First-principles data

crystal; symmetry; case; measured; functional; remark; result
ScSi2TaO8; I-4m2; +1.5% biaxial strain in the (110) plane; -; DFT (PBEsol); -; "total energy per atom referenced to zero strain 4.992 meV/atom; avg. in-plane stress (+ = tension) 5.171 GPa"
BiAlO3; Imma; -; -; DFT (PBEsol); -; mean atomic volume 11 Å^3/atom
Cs2PtH6; Fm-3m; -; -; r2SCAN meta-GGA; -; mean atomic volume 20 Å^3/atom
ZrPtS4; C2/m; (100)-plane biaxial strain: -0.75%; -; optB88-vdW; -; calculated electronic band gap 0.5 eV
AgYS2; R-3m; -; -; DFT (PBEsol); -; "c33 86.89 GPa; c44 6.92 GPa; ν (Hill average) 0.393"
ZrMoN2; P-3m1; -; -; DFT-LDA; -; "near-Fermi-level density of states (DOS, window half-width ≈ 0.2 eV) 0.304 states/eV per atom; average v_F 3.670 10⁵ m/s"
HfTeO4; Cmmm; -; -; MACE-MPA-0+D3(BJ) (machine-learned potential); without LO-TO splitting; ω_max(Γ) 659 cm-1
SnSi4C5; R3m; +3% [11-20] uniaxial strain, lateral dimensions fixed; -; GFN1-xTB (tight binding); doubtful; electron band mass 0.66 m_e
GeCrTe3; R-3; -; ordered moment = 3 μB (layered van der Waals crystal, ferromagnetic, single crystal, for Cr, 10 K, magnetization); DFT-LDA; -; highest spin moment of any atom 3.430 μB
Pb8SnSiGe2; I4/mmm; -; -; DFT-LDA; -; calculated electronic band gap 0.0 eV
silver tantalate; Pm-3m; at the lattice parameters of KTaO3; -; DFT (PBE); -; "average nearest-neighbor distance 2.181 Å; ⟨d⟩ from the Ag site to its 12 NNs 2.849 Å"
indium monosulfide; C2/m; -; InS (β, orthorhombic, Pnnm): band gap = 2.07 eV (indirect); HSE06 hybrid DFT; -; calculated electronic band gap 1.5 eV